According to GGA-PBEsol, Ge1 Si3 Ta2 (Amm2, #38) has a cell volume per atom of 15 Å³ per atom.
At the r2SCAN meta-GGA level, Hg4 S1 Te3 (Cm, #8) shows a theoretical density of 7.644 g/cm3, an average nearest-neighbor distance of 2.709 angstrom, a lattice parameter along the a axis of 16.79 angstrom, a lattice constant b of 4.546 angstrom, a c-axis lattice parameter of 7.820 angstrom and an angle between the a and c axes of the conventional cell of 117.6 deg.
According to MGGAC, Cd1 Cu2 Se2 Si1 Te2 (Fmm2, #42) (remark: doubtful) has an electron effective mass m* of 0.28 m₀.
At the PET-MAD-S 1.6 (machine-learned potential) level, Cs3TlF4 (R3m) shows a cell volume per atom of 26 Å³ per atom.
According to PET-MAD-S 1.6 (machine-learned potential), barium metaphosphate (P-31m, #162) has a cell volume per atom of 12 Å³ per atom. When BaP2O6 (P212121) is measured, the volume is 14.08 Å³/atom (diffraction).
At the GGA-PBEsol level, Ag2 As1 Ba2 P1 (P-6m2, #187) (remark: doubtful: it relaxed to a cell whose proportions differ from the given one's by over 8%) shows a cell volume per atom of 26 Å³ per atom.
According to MACE-MPA-0 (machine-learned potential), Cs1 K1 Li2 S4 Sn2 (Cm, #8) has a lowest Γ-point phonon frequency excluding acoustic modes (imaginary reported as negative) of 19.22 1/cm.
According to PET-OMat-S (machine-learned potential), K2 Li1 Na1 Te4 Zn2 (C222, #21) has a cell volume per atom of 31 Å³ per atom.
According to vdW-DF-cx, H2 Hf1 Te1 (R3m, #160) has a bulk modulus B0 of 98 GPa.
At the HSE06 hybrid DFT level, Ga2 Hg2 O5 (R3m, #160) shows a cell volume per atom of 13 Å³ per atom.
At the HSE06 hybrid DFT level, Cl4 Mo1 O1 Tl1 (C2, #5) ((100) in-plane biaxial strain of -1.5%) shows a maximum local spin moment of 0.856 μB.
At the MACE-MPA-0 (machine-learned potential) level, SrAuNiZn (R3m) shows a cell volume per atom of 22 Å³ per atom.
At the GGA-PBEsol level, B4 Ta3 (Immm, #71) shows a cell volume per atom of 10 Å³ per atom. Experiment gives B4 Ta3 (Immm) a volume of 10.30 Å³/atom (diffraction).
According to SevenNet-0 (machine-learned potential), Al2 Co3 Hf1 (P4/mmm, #123) has a cell volume per atom of 13 Å³ per atom.
According to HSE06+D3, Hf1 I6 Li2 (P-31m, #162) has a lowest Γ-point phonon frequency excluding acoustic modes (imaginary reported as negative) of 47.01 1/cm.
According to rVV10, sulfurous anhydride (Aea2, #41) (at 1 GPa) (remark: without LO-TO splitting) has a highest-frequency Γ mode without LO–TO splitting of 1219 1/cm. When SO2 (Aea2) at ambient pressure is measured, the highest zone-centre phonon is 1322 cm⁻¹ (infrared absorption).